Calculated properties

formula, symmetry, system, functional, remark, result, measured
W4Hf3Si5, Cm, -, PBE, -, mean atomic volume 17 A^3/atom, -
L12 MnNi3, -, +1% biaxial strain in the (111) plane, PBE, -, N(E) within ~0.2 eV of EF 1.031 states/eV per atom; spin polarization near the Fermi level 8.79 %; largest atomic spin magnetic moment 3.070 Bohr magnetons, "unstrained MnNi3 (Pm-3m): ordered moment = 3.2 μB (for Mn, ordered alloy)"
TiZrHf2O8, #6, -0.8% biaxial strain in the (001) plane, PBEsol, doubtful, me* 3.14 m_e, -
tetragonal TiBaO3, -, -, PBE, -, theoretical direct band gap 2.401 eV, "smallest direct gap = 3.05 eV (298 K, optical absorption)"
ZnTe, -, -0.8% uniaxial strain along [001], PBE, doubtful, total (electronic + ionic) dielectric constant 12, "unstrained ZnTe (zincblende, F-43m): static permittivity = 10.4"
Y2O2Se, #139, -, GW (G0W0 from PBE), -, theoretical direct band gap 3.775 eV, -
NiSi, #59, "-2.25% uniaxial strain along [100], other dimensions held", r²SCAN, without LO-TO splitting, highest-frequency Γ mode without LO–TO splitting 428 cm⁻¹, "NiSi (Pnma): highest zone-centre phonon = 398 cm⁻¹ (film, Raman scattering at room temperature)"
Hg2B, #136, -, PBE, -, mean atomic volume 19 A^3/atom, -
ordered In0.5Ga0.5, #12, -, PBEsol, "doubtful: the k-mesh, or the interpolation on it, may be too coarse", unit-cell parameter a 5.852 Å; unit-cell parameter b 3.430 Å; unit-cell edge length c 4.802 Å; average nearest-neighbor distance 2.950 Å; cell angle beta (conventional cell) 112.9 deg; shortest interatomic distance involving Ga 2.950 Å, -
In3SbTe6, #160, -, PBE+D3, doubtful: it includes the strain energy of another functional's geometry, ΔHf -0.2 eV atom⁻¹, -
SiO2, #5, +2% biaxial strain in the (001) plane, non-SCC DFTB (tight binding), -, "ΔE vs. the undeformed cell 5.051 meV/atom; average in-plane normal stress (+ tensile, − compressive) 2.501 GPa", -
GeSi2N4, #160, +1.2% uniaxial strain along [1-100], LDA, -, theoretical direct band gap 2.363 eV, -
ZnCd6STe6, #8, -, PBE, -, me* 0.07 m_e, -
MoHfSe4, #123, -, PBE, -, D_calc 7.372 g/cm3; average nearest-neighbor distance 2.767 Å; unit-cell parameter a 4.544 Å; unit-cell edge length c 6.441 Å; average Mo-site bond length (8 nearest neighbors) 2.758 Å, -
ZnO, -, -, rev-vdW-DF2, -, isotropic shear modulus μ (Hill approximation) 40.44 GPa; VRH-averaged elastic modulus E 110.4 GPa; energy per atom referenced to the P42/mnm structure -32.82 meV/atom; ν_VRH 0.365; polycrystalline P-wave velocity 5.852 km s⁻¹, "shear modulus = 45 GPa (hexagonal, polycrystal, 293 K), Young's modulus = 122 GPa (hexagonal, 293 K, polycrystal average from single-crystal data), Poisson's ratio = 0.35 (wurtzite, Voigt average from measured single-crystal stiffnesses), longitudinal speed of sound = 6350 m/s"
Ge, -, -, PBE, -, B0 59 GPa, bulk modulus = 77.2 GPa
CoFeGeSi, #4, +0.5% biaxial strain in the (001) plane, PBE, -, unit-cell parameter a 4.567 Å; unit-cell parameter b 4.567 Å; unit-cell edge length c 4.554 Å; D_calc 7.534 g/cm3; average nearest-neighbor distance 2.333 Å; shortest Si nearest-neighbour distance 2.315 Å, -
TiCr3Li3O8, #12, -, PBE+U, -, net spin moment 0.2 μ_B/atom, -
NiHgF3, Pm-3m, -, PBE+U, -, N(E) within ~0.2 eV of EF 0.461 states/eV per atom; spin polarization near the Fermi level 4.05 %; largest atomic spin magnetic moment 1.871 Bohr magnetons, -
Al3Ga3NSb5, #156, -, LDA, -, N(E) within ~0.4 eV of EF 0.158 states/eV per atom, -
Au2SbBi, #123, -, PBEsol, -, N(E) within ~0.2 eV of EF 0.484 states/eV per atom; average Fermi velocity 8.810 10⁵ m/s, -
filled skutterudite Os4LaP12, #204, -, PBE, doubtful: it includes the strain energy of another functional's geometry, ΔHf -0.6 eV atom⁻¹, -
LiAg2, Fd-3m, -, r2SCAN+D4, -, N(E) within ~0.2 eV of EF 0.311 states/eV per atom, -
ordered Ge1.5Si1.5N4, #44, +1.5% biaxial strain in the (001) plane, LDA, -, total (electronic + ionic) dielectric constant 14, -
YMn3Hf3Ge6, P6mm, -, PET-OMat-S (machine-learned potential), -, isotropic shear modulus μ (Hill approximation) 55.61 GPa; VRH-averaged elastic modulus E 140.9 GPa; elastic tensor component C11 151.3 GPa; elastic tensor component C12 35.15 GPa; elastic tensor component C13 96.15 GPa; elastic tensor component C33 218.2 GPa, -
SnPb, #119, -, RPBE, -, N(E) within ~0.2 eV of EF 0.575 states/eV per atom; average Fermi velocity 11.63 10⁵ m/s, -
Hg4Zn2Se3Te3, Pm, +1% biaxial strain in the (100) plane, Stillinger-Weber (force field), -, mean atomic volume 29 A^3/atom, -
RuTiPb2O6, #25, "+1.6% biaxial strain in the (001) plane, other dimensions held", vdW-DF-cx, "doubtful: the k-mesh, or the interpolation on it, may be too coarse", N(E) within ~0.2 eV of EF 0.400 states/eV per atom; spin polarization near the Fermi level 17.07 %, -
AlN, -, -, PBE0, -, theoretical direct band gap 6.463 eV, "band gap = 6.2 eV (wurtzite, 300 K, direct)"
TaSi2C3, P3m1, -, PET-MAD-S 1.6 (machine-learned potential), -, isotropic shear modulus μ (Hill approximation) 123.9 GPa; VRH-averaged elastic modulus E 310.4 GPa; elastic tensor component C11 400.4 GPa; elastic tensor component C12 93.87 GPa; elastic tensor component C13 110.8 GPa; elastic tensor component C33 455.4 GPa, -
AlScO3, #12, +1.6% biaxial strain in the (001) plane, PBE, -, theoretical bandgap energy 4.2 eV, -
MgZn3O4, I-42m, +2.4% biaxial strain in the (001) plane, PBE0@PBE, -, theoretical bandgap energy 3.7 eV, "Mg0.25Zn0.75O (alloy, wurtzite, P63mc): band gap = 3.8 eV (film, 300 K, optical absorption)"